CHGNet 0.3.0+D3(BJ) (machine-learned potential) run on 4H-ZnS [P63mc], +1.5% biaxial strain in the (0001) plane finished: volume = 19.9 Å³ per atom [experiment: unstrained ZnS (4-layer polytype, P63mc): volume = 19.81 Å³/atom (diffraction)]
r²SCAN+D3(BJ) run on Al2InN6Sc3 [Cm, #8] (remark: doubtful) finished: hole mass (harmonic mean over directions) = 0.690 m_e
PET-OMat-S (machine-learned potential) run on ordered W0.5Mo0.5S2, freestanding sheet finished: mean in-plane Young's modulus of the sheet = 118.8 N/m
r2SCAN meta-GGA run on AlBi2O6Sc [P4/mmm, #123] finished: formation energy = -2.17 eV per atom
r2SCAN meta-GGA run on In2IrLi [Fm-3m, #225] finished: density of states within about 0.2 eV of the Fermi level = 0.349 states/eV per atom, mean Fermi velocity = 9.374 10⁵ m/s
DFT (PBEsol) run on Y6ScInN8 [R-3m], -2% biaxial strain in the (10-10) plane finished: energy relative to the unstrained cell = 13.76 meV/atom, mean in-plane stress, positive in tension = -8.153 GPa
PBEsol0 run on ordered AlAs0.75Sb0.25 [Pmm2, #25] finished: calculated band gap = 2.22 eV
DFT (PBEsol) run on In2BSb3 [P-3m1] finished: volume = 23.3 Å³ per atom